Simulation summary

K2ClBr in R-3m
functional: PBE
electron band mass: 0.42 mₑ

Zr$_2$GeSiO$_8$ in I$\bar{4}$, tetragonal
functional: r2SCAN
remark: doubtful
electron band mass: 2.08 mₑ

Zr$_4$C$_2$SeS in P$\bar{3}$m1, trigonal, 2 + 2 superlattice
functional: LDA
formation energy per atom: -1.48 eV/atom

InGaS$_2$, isolated sheet, two layers, parallel, S over a deeper S
functional: LDA
remark: doubtful
electron affinity: 4.60 eV

Sn$_4$SSe$_2$Te in Pm, monoclinic
functional: PBE0
calculated band gap: 1.56 eV

Ba$_2$ZrPbO$_6$ in P4/mmm, tetragonal, 2 + 2 superlattice
functional: MACE-MPA-0 (machine-learned potential)
formation energy per atom: -2.61 eV/atom

MoRe3 in P-6m2
functional: PBEsol
cell parameter a: 2.754 Å
length of lattice vector c: 8.998 Å
crystal density: 18.39 g/cc
mean distance to the closest neighbouring atom: 2.726 Å
average nearest-neighbor distance around Mo (CN = 12): 2.774 Å

GaS, isolated sheet, two layers, turned 180°, S over Ga
functional: PET-MAD-S 1.6+D3(BJ) (machine-learned potential)
interlayer binding energy E$_b$ of the two sheets: 0.305 J/m²

HfWN$_2$ in P$\bar{6}$m2, hexagonal
functional: MACE-MPA-0 (machine-learned potential)
average volume per atom: 10.8 Å3/atom

TaNbSb$_4$ in P2/m, monoclinic, 1 + 1 superlattice
functional: r2SCAN+rVV10
remark: doubtful: it includes the strain energy of another functional's geometry
formation energy per atom: -0.26 eV/atom

InTe, sheet, two layers, parallel, Te over Te
functional: optB86b-vdW
electron affinity: 4.18 eV

InGaSb2 in P3m1, 4 + 4 superlattice
functional: AM05
remark: doubtful: it includes the strain energy of another functional's geometry
formation energy per atom: -0.10 eV/atom

W$_2$HfTiO$_8$ in Pmma, orthorhombic, 2 + 2 superlattice
functional: PBE
average nearest-neighbor distance around Hf (CN = 6): 2.077 Å

Cu$_3$Sn in P6$_3$/mmc, hexagonal
functional: WC
formation energy per atom: -0.01 eV/atom
measured: Cu3Sn (ε): formation enthalpy -31 kJ/mol, or -0.081 eV/atom (298 K)

WMoS2Te2 in P3m1
functional: rev-vdW-DF2
crystal density: 7.828 g/cc
mean distance to the closest neighbouring atom: 2.532 Å
cell parameter a: 3.347 Å
length of lattice vector c: 13.10 Å
average nearest-neighbor distance around S (CN = 3): 2.435 Å

Mo$_2$W$_2$SeTe$_7$ in Pm, monoclinic, 2 + 2 superlattice
functional: rev-vdW-DF2
average volume per atom: 24.8 Å3/atom

Cd$_3$ZnS$_2$Te$_2$ in Pm, monoclinic
functional: PET-MAD-S 1.6 (machine-learned potential)
bulk modulus B: 49 GPa

Pt2NiPdGe2Si2 in Pm, 1 + 1 superlattice
functional: r2SCAN
remark: doubtful: it includes the strain energy of another functional's geometry
formation energy per atom: -0.48 eV/atom

SrLaPd$_4$Ge$_4$ in Pmmn, orthorhombic, 2 + 2 superlattice
functional: PET-OMat-S (machine-learned potential)
isotropic shear modulus μ (Hill approximation): 30.09 GPa
modulus of elasticity (Hill average): 80.74 GPa
polycrystalline Poisson's ratio ν (Hill average): 0.342
longitudinal wave velocity of the polycrystalline aggregate: 4.009 km s⁻¹
polycrystalline shear wave velocity: 1.966 km s⁻¹
θ$_D$ from elastic constants: 241.7 K

AsSI in Pnma
functional: rev-vdW-DF2
formation energy per atom: -0.38 eV/atom

Al$_2$SeS, isolated sheet, two layers, parallel, Se over S
functional: PBE+D3(BJ)
calculated smallest direct gap: 2.503 eV

Zn4TeSSe2 in P3m1, periodic 1/1 multilayer
functional: PBE+D3
average volume per atom: 23.5 Å3/atom

SrMgF$_4$ in P4/mmm, tetragonal
functional: SevenNet-l3i5 (machine-learned potential)
average volume per atom: 13.5 Å3/atom
measured: SrMgF4 (P21): volume 13.31 Å³/atom (298 K, diffraction)

PtNiGeSi in Pm, monoclinic
functional: PBEsol
cell parameter a: 5.422 Å
unit-cell edge length b: 3.492 Å
length of lattice vector c: 5.917 Å
crystal density: 10.51 g/cc
mean distance to the closest neighbouring atom: 2.354 Å
∠(a, c) of the conventional cell: 90.14 deg